crystal; symmetry; case; functional; average volume per atom [Å3/atom]; experimental value
orthorhombic In3AlAs2Sb2; Cmm2; -; r²SCAN; 30.2; -
tetragonal LuRu2B2; I4/mmm; -; MS1; 14.1; -
tetragonal copper monosulfide; P4_2/mmc; -; PBEsol; 17.4; CuS (P63/mmc): volume 17.01 Å³/atom (diffraction)
trigonal Ga2AlAsSb2; P3m1; +1.5% uniaxial strain along [0001]; BEEF-vdW; 28.8; -